Computed values

ZnSe [P4₂/mnm] by AM05 → mean atomic volume 24 Å³/atom; vs experiment: ZnSe (F-43m): volume 22.55 Å³/atom (diffraction)
Mg2ScZrAu2In2 [P-4m2] by vdW-DF3-opt2 → mean atomic volume 20 Å³/atom
Sc₂SbSe [P6̄m2] by DFT (LDA) → elastic tensor component C13 65.97 GPa, elastic tensor component C33 158.6 GPa, elastic tensor component C44 74.55 GPa, Poisson's ratio (Hill) 0.250, vL (polycrystal) 5.208 km s⁻¹, polycrystalline transverse sound velocity 3.006 km s⁻¹
layered LiCoO₂, +2.4% uniaxial strain along [1-100] by DFT-HSE06 → calculated minimum direct band gap 4.275 eV